Computed values

Calculations on TaRu (space group Cmmm) with HSEsol yield a calculated electronic band gap of 0.00 eV.
With RS-DDH, we obtain for MgZn4SeTe4 (space group Cm) a calculated electronic band gap of 1.63 eV.
With HSE12s, we obtain for the (001) surface of β-CsBiS2 (space group P21/c) (10.8 Å film) a calculated electronic band gap of 2.58 eV. As measured, bulk CsBiS2 (β, CsSbS2 type, P21/c) has a band gap of 1.43 eV.
With HSE06, we obtain for the (11-20) surface of Ca2BiS (space group R-3m) (6.0 Å film) a calculated electronic band gap of 0.00 eV.
Calculations on Ni5GaAs (space group P4/mmm) with HSE06 yield a calculated electronic band gap of 0.00 eV.
Calculations on TaAu5 (space group P4/mmm) with r²SCAN yield a calculated electronic band gap of 0.00 eV.
Calculations on LaIrAl (space group Pnma) with HSE06 yield a calculated electronic band gap of 0.00 eV.
Calculations on the CsHgBrI2(010) surface (space group P2_1/m) (10.1-Å-thick slab) with TASK yield a calculated electronic band gap of 3.02 eV.
Calculations on a free-standing 2D crystal of MnGeS4 (space group C2/m) (2-layer stack) with rVV10 yield a calculated electronic band gap of 0.00 eV.
Calculations on the AgCuAl4(11-20) surface (space group P3m1) (7.1-Å-thick slab) with HISS yield a calculated electronic band gap of 0.00 eV.
Calculations on a free-standing 2D crystal of AuTlBr4 (space group C2/m) (2-layer stack) with HISS+SOC yield a calculated electronic band gap of 2.04 eV.
Calculations on the Sc3Ru2Ir(10-10) surface (space group P-3m1) (3.9-Å-thick slab) with r²SCAN yield a calculated electronic band gap of 0.00 eV.
With HSE06, we obtain for the YAuIn(10-10) surface (space group P-62m) (19.8-Å-thick slab) a calculated electronic band gap of 0.00 eV.
Calculations on OsGa2 (space group Fddd) with HISS yield a calculated electronic band gap of 1.49 eV.
Calculations on Mg2Zn4Se5Te (space group Cm) with r2SCANh yield a calculated electronic band gap of 2.18 eV.
With HSE06, we obtain for the (110) surface of YbB6 (space group Pm-3m) (11.6 Å film) (remark: 4f levels left out) a calculated electronic band gap of 0.00 eV. In experiments on bulk YbB6 (cubic hexaboride (CsCl-type arrangement), Pm-3m), the band gap is 0.32 eV (single crystal, 30 K, ARPES with K-dosing and non-parabolic dispersion fits).
Calculations on SbGaO2S (space group P4mm) with HSE06 yield a calculated electronic band gap of 1.80 eV.
Calculations on the Nb4VGa3(100) surface (space group I4/mcm) (10.1-Å-thick slab) with HSE06 yield a calculated electronic band gap of 0.00 eV.
Calculations on the Ag7Cu3(101) surface (space group P4/mmm) (8.5-Å-thick slab) with HSE06 yield a calculated electronic band gap of 0.00 eV.
With HSE06, we obtain for CaIr2RhAl4 (space group R-3m) a calculated electronic band gap of 0.00 eV.
With r²SCAN, we obtain for Zr2Ta2MoC5 (space group Imm2) a calculated electronic band gap of 0.00 eV.
With HSE06+D3(BJ), we obtain for a free-standing 2D crystal of Re2SSeTe2 (space group P-1) (1L) a calculated electronic band gap of 1.64 eV.
With HISS+SOC, we obtain for a (110) film of LaYInGa (about 8 Å thick, with Pb for the outermost In) a calculated electronic band gap of 0.00 eV.
With HSEsol, we obtain for the MgPb6S7(001) surface (space group C2/m) (9.1-Å-thick slab) a calculated electronic band gap of 1.84 eV.